Computed values

According to PBE+D3(BJ), trigonal Cr$_2$WMoS$_8$ [P3m1, trigonal] (remark: doubtful) has a mean atomic volume of 16.5 Å³ per atom.
At the PET-MAD-S 1.6+D3(BJ) (machine-learned potential) level, tetragonal LaOBiS$_2$ shows a mean atomic volume of 22.4 Å³ per atom.
According to r2SCAN meta-GGA, triclinic Sb$_5$Al$_3$P$_4$As$_4$ [P1, triclinic] (remark: doubtful: it relaxed to a cell whose proportions differ from the given one's by over 8%) has a mean atomic volume of 26.4 Å³ per atom.
According to DFT (PBEsol), orthorhombic CoAgCu [Imm2, orthorhombic] (at 3 GPa) has a mean atomic volume of 12.7 Å³ per atom.
According to DFT (PBE), hexagonal Li$_2$Ni$_3$NbO$_8$ [P6$_3$mc, hexagonal] (-1.5% biaxial strain in the (0001) plane) has a mean atomic volume of 9.8 Å³ per atom.
At the PBE+SOC level, hexagonal GaP [P$\bar{6}$m2, hexagonal] shows a mean atomic volume of 18.1 Å³ per atom. In the lab, GaP (F-43m) shows a volume of 20.24 Å³/atom (diffraction).
At the DFT (PBEsol) level, γ′-Ni$_3$Al [Pm$\bar{3}$m, cubic] shows a mean atomic volume of 10.9 Å³ per atom.
According to PET-OMat-S+D3(BJ) (machine-learned potential), trigonal Se [P3$_2$21, trigonal] (at 0.5 GPa) has a mean atomic volume of 24.8 Å³ per atom. Experiment gives Se (P3121) at ambient pressure a volume of 26.10 Å³/atom (diffraction).
At the DFT (PBEsol) level, YVO4 [I41/amd] (-1.5% uniaxial strain along [110]) shows a mean atomic volume of 13.1 Å³ per atom. As measured, unstrained YVO4 (I41/amd) has a volume of 13.28 Å³/atom (diffraction).
According to DFT-LDA, trigonal TaNbVN$_3$ [P3m1, trigonal] (-1% uniaxial strain along [1-100]) has a mean atomic volume of 9.7 Å³ per atom.
According to DFT (PBEsol), A15 Nb$_3$Si (at 2 GPa) has a mean atomic volume of 16.0 Å³ per atom. Experiment gives Nb3Si (Pm-3m) at ambient pressure a volume of 18.79 Å³/atom (diffraction).
At the MACE-MPA-0 (machine-learned potential) level, rhombohedral Ti$_2$NbTa$_2$C$_5$ [R3m, rhombohedral] (-1% uniaxial strain along [0001]) shows a mean atomic volume of 10.8 Å³ per atom.
At the DFT (PBE) level, Hf2WNb2N5 [Immm] shows a mean atomic volume of 11.0 Å³ per atom.
At the PET-OMat-S (machine-learned potential) level, CrTi6C4Zr [P-6m2] shows a mean atomic volume of 13.0 Å³ per atom.
According to MACE-MPA-0 (machine-learned potential), GeSiO4 [C2] (-3.6% biaxial strain in the (001) plane) has a mean atomic volume of 15.5 Å³ per atom.
According to PET-OMAD-S (machine-learned potential), rhombohedral K$_2$SeCl$_3$I$_3$ [R3m, rhombohedral] (at 2 GPa) has a mean atomic volume of 29.8 Å³ per atom.
At the PET-OMat-S (machine-learned potential) level, zincblende HfC [F$\bar{4}$3m, cubic] shows a mean atomic volume of 16.0 Å³ per atom.
According to PET-OMAD-S (machine-learned potential), orthorhombic La$_2$Sc$_3$N$_5$ [Immm, orthorhombic] has a mean atomic volume of 13.7 Å³ per atom.
At the PBE+rVV10L level, rhombohedral Ti$_2$CSi [R$\bar{3}$m, rhombohedral] (at 2 GPa) shows a mean atomic volume of 12.9 Å³ per atom.
At the DFT (PBE) level, orthorhombic Ta$_2$O$_5$ [Cmmm, orthorhombic] (-1.5% uniaxial strain along [001]) shows a mean atomic volume of 13.8 Å³ per atom. As measured, unstrained Ta2O5 (Pmmm) has a volume of 12.73 Å³/atom (diffraction).
At the PET-OMAD-S (machine-learned potential) level, WMoSi4 [Cmmm] (-1.5% biaxial strain in the (100) plane) shows a mean atomic volume of 13.0 Å³ per atom.
At the DFT (PBEsol) level, tetragonal Cd$_2$SO [P4/mmm, tetragonal] (+0.5% biaxial strain in the (110) plane) shows a mean atomic volume of 16.5 Å³ per atom.
According to r2SCAN+rVV10, BaPbHf2O6 [P4/mmm] has a mean atomic volume of 14.2 Å³ per atom.
According to PET-OMAD-S (machine-learned potential), trigonal ordered Ga$_{0.5}$In$_{0.5}$As [P3m1, trigonal] has a mean atomic volume of 25.5 Å³ per atom.